{"formula": "ZnPbZr2S6", "sg": "Pmm2", "xc": "r2SCAN", "conduction-band effective mass [m0]": 0.79}
{"formula": "ordered MoS1.5Te0.5", "sg": "P3m1", "case": "uniaxially strained by +1.5% along [0001], zero transverse strain", "xc": "PBE+D3(BJ)", "remark": "without LO-TO splitting", "highest Γ-point phonon frequency [cm⁻¹]": 451}
{"formula": "SnSSe", "sg": "P3m1", "case": "with the lattice vectors of GeSSe", "xc": "TPSS", "calculated VBM–CBM gap [eV]": 0.24, "expt.": "SnSSe (alloy, P-3m1): band gap = 1.59 eV (nanostructure, diffuse reflectance)"}
{"formula": "Bi2FeAlO6", "sg": "R3", "case": "uniaxially strained by +3% along [0001], zero transverse strain", "xc": "LDA+U", "conduction-band effective mass [m0]": 3.11}
{"formula": "Ti4Ge3C", "sg": "P-43m", "xc": "LDA", "electronic density of states near the Fermi level (within about 0.2 eV) [states/eV per atom]": 0.816}
{"formula": "CuAl", "sg": "R-3m", "xc": "PBE", "electronic density of states near the Fermi level (within about 0.2 eV) [states/eV per atom]": 0.316, "intraband plasma frequency ωp (isotropic average) [eV]": 7.417, "Drude plasma frequency for light polarized in the basal plane [eV]": 7.465, "c-axis Drude plasma frequency [eV]": 7.321, "product of resistivity and electron mean free path, averaged over directions [10⁻¹⁶ Ω m²]": 9.186, "resistivity–mean free path product in the basal plane [10⁻¹⁶ Ω m²]": 9.063}
{"formula": "PbZnTe2", "sg": "P-4m2", "xc": "SCAN", "V/N [Å³/atom]": 36.5}
{"formula": "SnSi2", "sg": "P3m1", "xc": "PBEsol", "density ρ [g/cm3]": 3.947, "mean NN distance [angstrom]": 2.467, "unit-cell parameter a [angstrom]": 4.104, "unit cell dimension c [angstrom]": 10.09, "mean distance between the tin site and the 4 closest atoms [angstrom]": 2.558}
{"formula": "Zn3Sb2O8", "sg": "C2/c", "xc": "vdW-DF2", "remark": "doubtful", "orientationally averaged effective hole mass (harmonic average) [m0]": 2.969}
{"formula": "MgSnSSe", "sg": "R3m", "xc": "PET-OMat-S (machine-learned potential)", "ΔHf [eV/atom]": -0.82}
{"formula": "ordered V5Ge1.5Si1.5", "sg": "P-62m", "xc": "PBE", "electronic density of states near the Fermi level (within about 0.4 eV) [states/eV per atom]": 0.826}
{"formula": "Zr2InS3", "sg": "P-3m1", "case": "pressure: 1 GPa", "xc": "r2SCAN", "electronic density of states near the Fermi level (within about 0.2 eV) [states/eV per atom]": 0.444}